Formula, Symmetry, Case, Functional, Remark, Result, experiment
alpha-NaVO₂, -, temperature: 300, r²SCAN+U, without scattering by spins, "largest principal value of the r2SCAN+U BTE lattice thermal conductivity tensor at 300 K 14.31 W/m-K; directionally averaged isotopically pure lattice thermal conductivity κ_lat at 300 K from the Boltzmann transport equation with r²SCAN+U 11.94 W/m-K; r2SCAN+U phonon thermal conductivity in the a direction at 300 K from Boltzmann transport theory 14.30 W/m-K; lattice thermal conductivity along the b axis at 300 K (BTE, r2SCAN+U) 13.88 W/m-K; c-axis lattice thermal conductivity at 300 K from the Boltzmann transport equation with r2SCAN+U 8.37 W/m-K", -
KAuAl2Te3Se, I41/acd, -, DFT-r2SCAN, -, net magnetization 0.00 μB/atom, -
mercuric sulfate (HgSO₄), No. 63, -, DFT-HSE06, -, computed band-gap energy 3.06 eV, "HgSO4 (Pmn21): band gap 4.13 eV (298 K, UV-Vis-NIR transmittance)"
In1 O4 Si1 Y1, No. 62, -, DFT-HSE06, -, computed minimum direct energy gap 2.21 eV; computed band gap in the presence of spin-orbit coupling 2.19 eV, -
LuCu3In2O6, C2/m, "temperature: 300, grain: 50", DFT-HSE06, -, "phonon thermal conductivity in the direction of highest conductivity at 300 K from HSE06 Boltzmann transport calculations 31.50 W/m-K; mean phonon thermal conductivity κ_ph at 300 K for isotopically pure material (Boltzmann transport, HSE06) 22.28 W/m-K; 4ph share of the total scattering rate of heat-carrying phonons at 300 K (HSE06 phonon BTE) 9.0 %; phonon mean-free-path at a normalised accumulated thermal conductivity of 0.5 at 300 K (Peierls–Boltzmann equation, HSE06) 249.1 nm; a-axis lattice thermal conductivity at 300 K (BTE, HSE06) 17.97 W/m-K; lattice thermal conductivity along the b axis at 300 K from the Boltzmann transport equation with HSE06 16.66 W/m-K", -
Ba1 Ce1 N2, No. 194, -, DFT-r2SCAN, -, net magnetization 0.00 μB/atom, -
Ag2 Ge1 Te4 Zn1, No. 82, "temperature: 300, bands: hse06, carriers: electrons, doping: 19", strained cells' stresses (r²SCAN), -, input longitudinal modulus for the AMSET calculation 68 GPa, -
O4 Pb2 Ti1, No. 135, -, DFT-r2SCAN, -, formation energy per atom -2.16 eV atom⁻¹, -
Br2 Cl1 I3 Nb1 Tl1, No. 1, -, r²SCAN+rVV10, -, average volume per atom 36.3 Å3/atom, -
As3 Rb2, No. 70, temperature: 300, Boltzmann equation in r²SCAN, -, mean phonon Γ/ω at 300 K (r2SCAN BTE) 31.10 %, -
manganese chromite (MnCr₂O₄), No. 227, "temperature: 300, grain: 20, mass of: Cr, mass: 27.0", "Boltzmann equation in the hybrid HSE06, with Cr's mass set to 27", without scattering by spins, "average κ_L at 300 K (HSE06 BTE, one element's mass modified) 36.03 W/m-K; lattice thermal conductivity along the most conductive direction at 300 K from the Boltzmann transport equation (HSE06, atomic mass of one element changed) 36.03 W/m-K; lattice thermal conductivity along the least conductive direction at 300 K (BTE, HSE06, atomic mass of one element changed) 36.03 W/m-K; ratio of maximum to minimum directional lattice thermal conductivity at 300 K from the Boltzmann transport equation with HSE06 and a modified atomic mass for one element 1.00; average isotopically pure lattice thermal conductivity at 300 K (BTE, HSE06, atomic mass of one element changed) 36.25 W/m-K; κ_L along a at 300 K (HSE06 BTE, one element's mass changed) 36.03 W/m-K", -
Al2 Li1 Nb1 O10 Ti2, No. 38, -, DFT-r2SCAN, -, static dielectric constant 17.4, -
Al1 K2 Na4 O3, No. 2, -, DFT-r2SCAN, -, shear modulus 5 GPa; Young's modulus E 11 GPa, -
Pd3 Pt4 Ti1, No. 139, -, DFT-r2SCAN, -, net magnetization 0.00 μB/atom, -
wurtzite MgS, P63mc, -, DFT-r2SCAN, -, "maximum thickness-extensional electromechanical coupling k_t² 6.9 %; maximum longitudinal piezoelectric strain coefficient 12.6 pC/N; piezoelectric coefficient e_33 along the direction of its maximum 0.62 C/m²; largest transverse piezoelectric stress coefficient e31,f of a film clamped in plane 0.56 C/m²; maximum piezoelectric voltage constant g_33 180.2 mV m/N; highest thin-film figure of merit for energy harvesting (e31,f²/ε) 4.9 GPa", -
In4S3, Pnnm, -, r²SCAN+rVV10, -, net magnetization 0.00 μB/atom, -